First-principles data

Task: estimate the vdW-DF2 result for alpha-Bi2Te3.
Answer: elastic constant C33 22.1 GPa, elastic constant C44 11.2 GPa and elastic constant C66 18.8 GPa
Experimentally, it has a C33 of 47.7 GPa (280 K, ultrasound), a C44 of 27.4 GPa (at room temperature, on a single crystal) and a C66 of 23.35 GPa (single crystal, 300 K, sound velocity).

Task: estimate the PET-OMATPES (a learned potential that was trained on r²SCAN), at its own relaxed structure and not DFT's result for B2 ScIr [Pm-3m].
Answer: volume 16.7 Å³ per atom
Experimentally, ScIr (Pm-3m) has a volume of 16.48 Å³/atom (diffraction).

Q: What does PBE0 give for EuZnGeS4 [Fddd]?
A: The calculated least direct gap is 1.99 eV.
As measured, EuZnGeS4 (orthorhombic, Fdd2) has a band gap of 2.26 eV (single crystal).

Task: estimate the MS2 result for rock-salt LaS [Fm-3m].
Answer: elastic constant C33 210 GPa, elastic constant C44 22.6 GPa and elastic constant C66 22.6 GPa

Q: What does DFT-r2SCAN give for scheelite-type PbWO4 [I41/a]?
A: The calculated least direct gap is 3.76 eV.
Experimentally, it has a band gap of 3.9 eV (scheelite).

Q: What does DFT-PBEsol give for FeB-type MnB [Pnma]?
A: The volume is 8.1 Å³ per atom.
Measurements on it find a volume of 8.59 Å³/atom (300 K, diffraction).

Q: What does RPBE give for antifluorite K2Se [Fm-3m]?
A: The volume is 41.3 Å³ per atom.
In the lab, K2Se (Fm-3m) shows a volume of 37.69 Å³/atom (diffraction).

Task: estimate the revPBE result for CdSb [Pbca].
Answer: energy of formation -0.06 eV per atom
When it is measured, the formation enthalpy is -14.39 kJ/mol.